[DFT (PBEsol)] MgZnSn2O6 [R3], at 2 GPa: static relative permittivity = 12.2
[DFT (PBE)] BNb2O [R-3m, no. 166]: DOS within ~0.2 eV of E_F = 0.294 states/eV per atom, mean magnitude of the group velocity on the Fermi surface = 7.043 10⁵ m/s
[DFT (PBEsol)] T′-La2CuO4 [I4/mmm], on the lattice of La2PdO4: mean nearest-neighbour (NN) spacing = 2.225 Å, average Cu-site bond length (4 nearest neighbors) = 2.021 Å
[DFT (PBE)] CoFe2Ni [P4/mmm, no. 123]: cell volume per atom = 11.5 Å3/atom
[DFT (PBE)] Al2C4Hf3Nb3 [P3m1, no. 156], 4 GPa: calculated VBM–CBM gap = 0.00 eV
[DFT (PBE)] Nb2AsP [Imm2]: bulk modulus = 174 GPa
[PET-OMAD-S (machine-learned potential)] half-Heusler CuMgSn: bulk modulus = 67 GPa
[RPBE] ordered Zr0.5Ti0.5O2 [Cmmm, no. 65], [100]–[001] shear strain: +2.25%: calculated lowest direct bandgap = 2.283 eV [experiment: unstrained Zr0.5Ti0.5O2 (alloy, Pbcn): band gap 3.65 eV (diffuse reflectance at room temperature)]
[rev-vdW-DF2] MoReS4 [R3m, no. 160]: cell volume per atom = 17.7 Å3/atom
[HSE06@PBE] HfZr3S8 [I-42m], at 0.5 GPa: calculated lowest direct bandgap = 2.195 eV
[rev-vdW-DF2] Ge8SSe7 [Pm], +1.2% shear strain between [010] and [100] (remark: doubtful): hole eff. mass (directional harmonic avg.) = 0.387 m_0
[LAK] ordered PtIrGe0.5Si1.5 [Pm, no. 6] (remark: doubtful: it includes the strain energy of another functional's geometry): E_f = -0.63 eV per atom